Calculated properties

## Ta₂VMo₂ (R3̄m)
HISS results
volume per atom: 15.8 Å³ per atom

## PtNiTe₄ (P2/m)
vdW-DF-cx results
volume per atom: 23.3 Å³ per atom

## Ti₂CN (P6₃/mmc)
r2SCAN results
volume per atom: 10.0 Å³ per atom

## V₃Al (Cmmm)
SevenNet-l3i5 (machine-learned potential) results
volume per atom: 14.0 Å³ per atom

## Ba₂Pd₂Ag (C2/m)
r2SCAN results
volume per atom: 26.8 Å³ per atom

## CaHgO₂ (R3̄m)
PET-OMAD-S (machine-learned potential) results
volume per atom: 17.0 Å³ per atom

## MgCd₃Te₄ (P3m1)
r2SCAN results
volume per atom: 34.9 Å³ per atom

## MgPt₂In (Cmcm)
SevenNet-0 (machine-learned potential) results
volume per atom: 17.1 Å³ per atom

## LaNiAl4Ge2 (R-3m)
MACE-MPA-0 (machine-learned potential) results
volume per atom: 19.8 Å³ per atom

## Eu3InO (Pm-3m)
r2SCAN results
volume per atom: 25.5 Å³ per atom

## Ti₃Mo₂Al (P4/mmm)
PBEsol results
volume per atom: 15.6 Å³ per atom

## Mg₃ZnSe₄ (I4̄2m)
PET-MAD-S 1.6+D3(BJ) (machine-learned potential) results
volume per atom: 25.0 Å³ per atom

## MgScIrGe (F4̄3m)
WC results
volume per atom: 15.8 Å³ per atom

## WPt3In2 (P4/mmm)
HSE06 results
volume per atom: 16.7 Å³ per atom

## WRu₃Si₂ (P4/mmm)
PBEsol results
volume per atom: 13.0 Å³ per atom

## BaSrPt (I4mm)
r2SCAN+rVV10 results
volume per atom: 35.7 Å³ per atom

## BeZn4SeTe4 (Imm2), -0.75% biaxial strain in the (001) plane
PET-OMAD-S+D3(BJ) (machine-learned potential) results
volume per atom: 24.5 Å³ per atom

## RhNiSi₄ (R3̄m)
r2SCAN results
volume per atom: 14.0 Å³ per atom

## Ca₄La₄IrRu (I4/mmm)
r2SCAN results
volume per atom: 36.6 Å³ per atom

## fluorite-type PtSn₂
r2SCAN results
volume per atom: 22.8 Å³ per atom
lab value: volume = 22.19 Å³/atom (diffraction)

## In2AlN3 (P3m1), at 10 GPa
PET-OMAD-S (machine-learned potential) results
volume per atom: 13.0 Å³ per atom

## LaAl₂Si₂ (P3̄m1), +2% biaxial strain in the (0001) plane
r2SCAN-L results
volume per atom: 22.1 Å³ per atom

## cubic antiperovskite Sr3SiO (Pm-3m)
PBEsol+D3(BJ) results
volume per atom: 24.1 Å³ per atom
lab value: Sr3SiO (Pnma): volume = 25.54 Å³/atom (diffraction)

## MgScGa (P6₃/mmc)
HSE06 results
volume per atom: 19.3 Å³ per atom

## B₂NP (P4̄m2)
HSE06 results
volume per atom: 8.5 Å³ per atom

## CaMnF6 (R-3), +1.5% biaxial strain in the (0001) plane
r2SCAN results
remark: doubtful: two programs disagree under PBEsol
volume per atom: 14.1 Å³ per atom

## GaAl4As3Sb2 (R3m)
LDA results
volume per atom: 24.6 Å³ per atom

## Ba₂SrGa₂ (P3̄m1)
r2SCAN results
volume per atom: 38.3 Å³ per atom

## SrPb₂S₃ (P3̄m1)
SCAN+rVV10 results
volume per atom: 26.7 Å³ per atom

## anosovite-type Ta₃N₅
HSE03+SOC results
volume per atom: 12.7 Å³ per atom
lab value: volume = 12.73 Å³/atom (diffraction)

## Fr₂PbCl₄ (I4/mmm)
BLYP+SOC results
volume per atom: 44.7 Å³ per atom

## Nb₂Pd (Fmmm), -1% biaxial strain in the (100) plane
r2SCAN results
volume per atom: 16.7 Å³ per atom